Computed values

Crystal, Space group, Case, Functional, Remark, Result, measured
HfPdAl2, P4/mmm, -, HISS, without LO-TO splitting, maximum zone-center phonon frequency (no LO-TO splitting) 332 cm⁻¹, -
In2GaTe3, P-3m1, +1% (0001) biaxial strain, PBEsol, -, electronic density of states near the Fermi level (within about 0.2 eV) 0.388 states/eV per atom; orientationally averaged unscreened plasma frequency 5.759 eV; intraband plasma energy for polarisation parallel to the basal plane 5.779 eV; ρ × λ (directional average) 14.46 10⁻¹⁶ Ω m²; basal-plane ρλ 14.26 10⁻¹⁶ Ω m²; c-axis resistivity–mean free path product 14.89 10⁻¹⁶ Ω m², -
Mg2CdSe2Te, Cmc21, -, WC, -, formation energy per atom -0.91 eV atom⁻¹, -
thallium(I) orthovanadate, Imm2, uniaxially strained by +1.5% along [100], GW (G0W0 from HSE06), "doubtful: the step to a band edge, which was taken from another method's bands, may not hold here", theoretical band gap Eg 3.75 eV, -
Ag2TeI6, P-31m, -, r2SCAN+rVV10, -, atomic volume 35.9 Å³ per atom, -
Nb2PtAl3, Cmmm, "+2% biaxial strain in the (001) plane, other dimensions held", HSE06, -, lowest ω_opt(Γ) (< 0 if imaginary) 48.04 cm⁻¹, -
tricopper silicide, P6_3/mmc, -, PET-MAD-S 1.6 (machine-learned potential), -, energy per atom referenced to the I4/mmm structure -23.41 meV per atom, -
ordered Ta0.5Nb0.5Cr2C2N, Imm2, -, PBEsol, -, theoretical band gap Eg 0.00 eV, -
potassium hydride, P6_3/mmc, -, MN15-L, -, theoretical band gap Eg 2.86 eV, -
cadmium hafnate, R-3, +1.6% (10-10) biaxial strain, r²SCAN, -, atomic volume 13.4 Å³ per atom, -
ScTiNi4Al2, P4/mmm, -, r2SCAN+rVV10, -, atomic volume 12.9 Å³ per atom, -
Zr2VAl3, R-3m, uniaxially strained by +2.4% along [0001], PBEsol, -, "electronic density of states near the Fermi level (within about 0.2 eV) 0.989 states/eV per atom; DOS spin polarization near EF -3.38 %; maximum atom-resolved spin moment 0.352 μ_B; ΔE vs. the undeformed cell 5.929 meV per atom; uniaxial stress (+ tensile, − compressive) 4.693 GPa", -
PdAl4Si, I4_1/amd, -, mBEEF, -, electronic density of states near the Fermi level (within about 0.4 eV) 0.266 states/eV per atom, -
ScSn2TaO6, Amm2, -, PBEsol, -, S-wave velocity of the polycrystalline material 2.512 km/s; Debye temperature ΘD from the average sound velocity 351.3 K, -
zinc-blende beryllium oxide, -, +2% (110) biaxial strain, r²SCAN, -, ΔE vs. the undeformed cell 8.372 meV per atom; average in-plane stress (σxx + σyy)/2 (tensile > 0) 9.992 GPa, -
Ba2AlTaO6, Fm-3m, -, LDA, -, ε(0) 21.8, -
Si4GeSn3, Cm, -1% uniaxial strain along [100], PBEsol+SOC, -, electronic density of states near the Fermi level (within about 0.2 eV) 0.043 states/eV per atom, -
K2InBiIBr5, P1, -, PBEsol, -, ε(0) 15.5, -
BaSi2, P6/mmm, +0.5% uniaxial strain along [11-20], revTPSS, -, "electronic density of states near the Fermi level (within about 0.2 eV) 0.569 states/eV per atom; mean magnitude of the group velocity on the Fermi surface 5.672 10⁵ m/s; ΔE vs. the undeformed cell 0.045 meV per atom; uniaxial stress (+ tensile, − compressive) 0.087 GPa", -
W2IrRh, P4/mmm, -, LDA, -, atomic volume 14.3 Å³ per atom, -
ordered Mg0.5Zn0.5BeSe2, P-42m, -, r²SCAN, -, atomic volume 20.7 Å³ per atom, -
ZrV2Nb3, Imm2, -, r2SCAN+D3(BJ), doubtful: it includes the strain energy of another functional's geometry, "energy of mixing ΔE_mix (reference states: VNb and ZrNb, both in space group Fd-3m) 32.55 meV per atom", -
Ca2BN2Br, R-3m, at the lattice parameters of Ca2BN2Cl, HSE06, -, theoretical band gap Eg 4.20 eV, -
CaCd2GeSi, I4mm, -, BLYP, -, atomic volume 24.6 Å³ per atom, -
ordered In0.8Ga0.2P0.8As0.2, I-4m2, at a pressure of 2 GPa, PBEsol, -, lowest ω_opt(Γ) (< 0 if imaginary) 43.35 cm⁻¹, -
Cu3Se2, R32, -, HSE06, doubtful: it includes the strain energy of another functional's geometry, formation energy per atom -0.19 eV atom⁻¹, "Cu3Se2 (P-421m): formation enthalpy -98.9 kJ/mol (powder, 298.15 K, calorimetry)"
ordered Cs0.5Rb0.5H, R3m, -, PBEsol+D4, -, lowest ω_opt(Γ) (< 0 if imaginary) 45.78 cm⁻¹; mean high-frequency relative permittivity 3.258; long-wavelength index of refraction (isotropic average) 1.805; optical birefringence (extraordinary minus ordinary) 0.037, -
As2OSe2, C2/m, -, r2SCAN+D3(BJ), -, formation energy per atom -0.42 eV atom⁻¹, -
YScCTe, P-3m1, -, PBEsol, without LO-TO splitting, maximum zone-center phonon frequency (no LO-TO splitting) 467 cm⁻¹, -
Ru5Ga, Cmmm, -, MACE-MPA-0 (machine-learned potential), -, B0 240 GPa, -
GeSb2Se2Te2, R-3m, "(10-10) plane strained biaxially by +2%, remaining dimensions unchanged", r²SCAN, -, electronic density of states near the Fermi level (within about 0.2 eV) 0.092 states/eV per atom; ΔE vs. the undeformed cell 7.580 meV per atom; average in-plane stress (σxx + σyy)/2 (tensile > 0) 2.064 GPa, -
Hg3SSe2, P3m1, at 4 GPa, r²SCAN, -, relative volume change -6.340 %, -